DFT results

## orthorhombic CrHfCN [Fdd2, No. 43]
PBEsol results
remark: doubtful: it relaxed to a cell whose proportions differ from the given one's by over 8%
volume: 10 Å³/atom

## tetragonal LuMoO$_4$ [I4$_1$/amd, No. 141]
r2SCAN results
density of states within about 0.4 eV of the Fermi level: 0.355 states/eV per atom
spin polarisation near the Fermi level: 94.98 %
largest spin moment on one atom: 0.742 μB

## monoclinic ScNb$_2$O$_6$ [P2$_1$, No. 4]
optB88-vdW results
remark: doubtful: it includes the strain energy of another functional's geometry
formation energy: -3.2 eV/atom

## tetragonal WTa$_5$Al$_2$ [P-4m2, No. 115]
MACE-MPA-0 (machine-learned potential) results
elastic constant C44: 84.30 GPa
Poisson's ratio (Hill average): 0.287
longitudinal speed of sound in a polycrystal: 4.837 km/s
transverse speed of sound in a polycrystal: 2.643 km/s
elastic Debye temperature: 341.4 K

## tetragonal AgCuHgGeTe$_4$ [I-4, No. 82]
PBEsol results
volume: 30 Å³/atom

## trigonal InMnVF$_6$ [P312, No. 149], uniaxial [11-20] strain of -3.6%, laterally clamped
HSE06 results
calculated band gap: 2.8 eV

## tetragonal Cs$_2$IrF$_5$ [P4/mmm, No. 123]
r2SCAN results
formation energy: -2.3 eV/atom

## monoclinic NiPtIn$_3$ [P2/m, No. 10]
PET-OMat-S (machine-learned potential) results
shear modulus (Hill average): 37.92 GPa
Young's modulus (Hill average): 100.6 GPa
Poisson's ratio (Hill average): 0.327
longitudinal speed of sound in a polycrystal: 3.820 km/s
transverse speed of sound in a polycrystal: 1.937 km/s
elastic Debye temperature: 239.5 K

## MnPtCu2 [I4/mmm], spins up-up-down
PBEsol results
mean distance to the nearest neighbour: 2.611 Å

## PbSn2Cd2Te5 [I4mm]
PET-OMat-S (machine-learned potential) results
volume: 32 Å³/atom

## trigonal ZrSn$_2$S$_6$ [P-31c, No. 163]
MVS results
calculated band gap: 1.1 eV

## monoclinic In$_6$S$_7$ (hexaindium heptasulfide) [P2$_1$/m, No. 11], +1.5% equibiaxial strain in (001)
M08-SO results
remark: doubtful: the step to a band edge, which was taken from another method's bands, may not hold here
calculated smallest direct gap: 2.775 eV
expt.: unstrained In6S7 (P21/m): band gap 0.64 eV (single crystal, electrical conductivity and Hall coefficient against temperature)